Computed values

- TaNbV2O10 [Pm], -1% uniaxial strain along [010]: PBE maximum distance from Ta to its first-shell neighbors 2.264 angstrom, average lateral strain 0.330 %
- Zn2SSe [P3m1], -0.75% uniaxial strain along [0001]: HSE06@PBE calculated minimum direct band gap 2.671 eV
- TaW intermetallic [Cmmm, no. 65], +1.5% uniaxial strain along [100]: PET-OMAD-S (machine-learned potential) minimum optical phonon frequency ω_min at the Γ point (imaginary modes negative) 125.9 cm-1
- CsCl-type CaTl, +1.12% shear strain between [001] and [110]: PBE near-Fermi-level density of states (DOS, window half-width ≈ 0.2 eV) 0.520 states/eV per atom, Fermi velocity averaged over the Fermi surface 8.949 10⁵ m/s, E_strain 0.342 meV/atom, τ 0.322 GPa
- wurtzite gallium monophosphide: r2SCAN (remark: without LO-TO splitting) highest phonon wavenumber at q = 0 (without LO–TO splitting) 375 cm-1; vs observed: GaP (F-43m): highest zone-centre phonon = 364.8 cm⁻¹ (far-infrared ellipsometry)
- PtAg2H2 (platinum silver hydride) [Immm, no. 71], +1.5% uniaxial strain along [010]: revTPSS near-Fermi-level density of states (DOS, window half-width ≈ 0.2 eV) 0.132 states/eV per atom
- RhIrO4 (rhodium iridium oxide) [Cmmm, no. 65], -1% biaxial strain in the (100) plane: PW91 mean atomic volume 11 A^3/atom
- Sc5Ge3 (scandium germanide) [P6_3/mcm, no. 193]: r2SCAN (remark: doubtful: it includes the strain energy of another functional's geometry) formation enthalpy -0.9 eV/atom
- Ba2Au3Sb3O8 [R32], at 2.5 GPa: PBE+rVV10L near-Fermi-level density of states (DOS, window half-width ≈ 0.4 eV) 0.371 states/eV per atom
- Co2AgAu intermetallic [P-6m2, no. 187], +1.5% uniaxial strain along [1-100]: EAM (force field) mean atomic volume 14 A^3/atom
- TaVMo2Se8, sheet: PBE near-Fermi-level density of states (DOS, window half-width ≈ 0.2 eV) 0.615 states/eV per atom, spin polarization near the Fermi level -3.08 %, largest on-site spin moment 0.377 μB
- ordered GeS0.5Se1.5 [C2, no. 5], -0.8% uniaxial strain along [001]: PBE calculated minimum direct band gap 1.833 eV